Simulation summary

We ran r²SCAN on RbCsAg3AuP2 (Cm) (remark: without LO-TO splitting) and found that its top optical phonon is 416 cm⁻¹.

We ran MACE-MPA-0 (machine-learned potential) on ordered In0.5Ga0.5S (P21/m, #11) (remark: without LO-TO splitting) and found that its top optical phonon is 382 cm⁻¹.

We ran r²SCAN on the Ta-Nb-Mn compound TaNbMn (Imma, #74) (remark: doubtful; without LO-TO splitting) and found that its top optical phonon is 354 cm⁻¹.

When the yttrium gallium oxide YGaO3 (Pcca, #54) is calculated with r2SCAN+D3(BJ)-ATM (remark: without LO-TO splitting), the top optical phonon is 751 cm⁻¹.

When Ag2ScPd2 (C2/m) is calculated with PBEsol (remark: without LO-TO splitting), the top optical phonon is 226 cm⁻¹.

We ran r²SCAN on ordered Ga0.2Al0.8P (I-4, #82) (biaxial ε∥ = -0.8%, (001) plane) (remark: without LO-TO splitting) and found that its top optical phonon is 447 cm⁻¹.

When the Ti-Rh compound TiRh7 (Fm-3m, #225) is calculated with MACE-MPA-0 (machine-learned potential) (remark: without LO-TO splitting), the top optical phonon is 246 cm⁻¹.

When the Gd-Pd-In compound GdPd2In (Fm-3m, #225) ((001) plane strained biaxially by +2%, remaining dimensions unchanged) is calculated with PET-OMat-S (machine-learned potential) (remark: without LO-TO splitting), the top optical phonon is 122 cm⁻¹.

We ran r2SCAN+D3(BJ) on HfSnSe2Te2 (Pm, #6) (remark: without LO-TO splitting) and found that its top optical phonon is 204 cm⁻¹.

We ran HSE06 on TiGaSi (Cmcm) (at 3 GPa) (remark: without LO-TO splitting) and found that its top optical phonon is 414 cm⁻¹.

We ran r²SCAN on the strontium nickel silicide SrNi2Si2 (I4/mmm, #139) (remark: without LO-TO splitting) and found that its top optical phonon is 354 cm⁻¹.

Measurements on unstrained InVO4 (Cmcm) find a highest zone-centre phonon of 918 cm⁻¹ (Raman). When indium vanadate (InVO4) (I41/a, #88) (in the ScVO4 lattice) is calculated with vdW-DF3-opt1 (remark: without LO-TO splitting), the top optical phonon is 845 cm⁻¹.